r²SCAN gives TaGe in Cmcm an enthalpy of formation of -0.06 eV/atom. r²SCAN+rVV10 gives Sr2RhGa in R3m an exothermicity of the N2 uptake reaction of 4.34 eV per molecule. HSE predicts that Na4NbO5 in C2/c has a calculated band gap of 1.91 eV. r²SCAN+rVV10 predicts that SrSn2 in P6_3/mmc has a mean atomic volume of 33.2 Å3/atom. r²SCAN predicts that Mn2Ga3Si2 in I4/mmm has an enthalpy of formation of 0.01 eV/atom. r²SCAN predicts that Ga2B in P2/m has a calculated density of 5.28 g cm⁻³, an energy relative to the most stable decomposition products of 72 meV per atom, a cohesive energy of 3.88 eV/atom and a D(EF) of 0.11 per eV per atom. r²SCAN predicts that BaRuO4 in I41/amd has a maximum magnetic moment on an individual atom of 0.79 μB, a magnetisation μ0M of 0.00 T and a min(E_non-FM) − EFM of -21 meV per magnetic atom. r²SCAN gives Mn4Sn in I4/m a mean atomic volume of 16.1 Å3/atom. r²SCAN gives MnNi6Ge in Fm-3m a calculated density of 8.95 g cm⁻³, an energy relative to the most stable decomposition products of 27 meV per atom, a cohesive energy of 4.58 eV/atom and a D(EF) of 0.53 per eV per atom. r²SCAN+rVV10 gives PtHf2S5 in Pm a magnetic moment per atom of 0.00 μB/atom. r²SCAN+U gives AgCo(SeO3)2 in R3 a shear modulus of 24 GPa and an elastic modulus (E) of 59 GPa. r²SCAN+U+rVV10 predicts that FeNbO2F4 in C2/c has a calculated density of 4.08 g cm⁻³ and an energy relative to the most stable decomposition products of 7 meV per atom. r²SCAN predicts that Sn2Ge in C2/m has a mean atomic volume of 30.9 Å3/atom. HSE gives Mg8VO9 in P-3m1 a calculated band gap of 3.16 eV. r²SCAN gives ZrGa2Si in I4/mmm a mean atomic volume of 16.6 Å3/atom. r²SCAN gives Ba2Y2S5 in P2_1/m a mean atomic volume of 27.6 Å3/atom. r²SCAN+rVV10 predicts that (KrF2)2·HF in Cm has a calculated band gap of 3.46 eV. r²SCAN predicts that a (112)-oriented CaLu2(NO3)8 surface in I-4 has a surface energy of 0.13 J/m^2. r²SCAN gives Th2Se3 in P-4m2 a mean atomic volume of 27.4 Å3/atom. r²SCAN+U gives Ag2Cu2O3 in I4_1/amd a calculated density of 6.99 g cm⁻³ and an energy relative to the most stable decomposition products of -1 meV per atom. r²SCAN+rVV10 gives BaAuF6 in C2/m a magnetic moment per atom of 0.00 μB/atom. When ThC (Fm-3m) is measured, the volume is 24.46 Å³/atom (diffraction). r²SCAN predicts that ThC in P63/mmc has a mean atomic volume of 19.0 Å3/atom. Experiment gives PON (alloy, I-42d) a formation enthalpy of -371.7 kJ/mol, or -1.284 eV/atom (298 K, high-temperature solution calorimetry in sodium molybdate melt). r²SCAN+rVV10 predicts that PON in I2_12_12_1 has an enthalpy of formation of -1.32 eV/atom. HSE06+D3 gives Y2CoSnO6 in P2_1/c a mean atomic volume of 11.7 Å3/atom.